Simulation summary

r²SCAN+rVV10 gives HfO2:(Al,F) in the polar Pca2₁ phase, 12.5% cation-site Al and 6.25% anion-site F (stress-free, one quasi-random Hf28Al4O60F4 cell) (remark: not checked against measurements; a more distorted form of the stress-free polar phase is lower) an a-axis lattice parameter of 5.250 Å, a lattice parameter b of 4.968 Å and a unit-cell parameter c of 5.034 Å.
DFT-HSE06 predicts that wurtzite GaN with Zn on 4.17% of the cation sites and Si on 4.17% of the cation sites (stress-free, one quasi-random Ga44Zn2Si2N48 cell) (remark: not checked against measurements) has an a-axis lattice parameter of 3.177 Å and a unit-cell parameter c of 5.168 Å.
DFT-r2SCAN gives rock salt Al0.67Sc0.33N with Mg on 6.25% of the cation sites and compensating vacancies on 2.08% of the N sites (stress-free, one quasi-random Al29Sc16Mg3N47 cell) (remark: not checked against measurements) an a-axis lattice parameter of 4.241 Å.
DFT-r2SCAN gives Pd3Si in Pnma (axes c < a < b) an a-axis length of 5.832 Å, a b of 7.549 Å and a c-axis length of 5.275 Å. Measurements on it find a = 5.735, b = 7.555, c = 5.26 Å (diffraction, on the paper's own axes).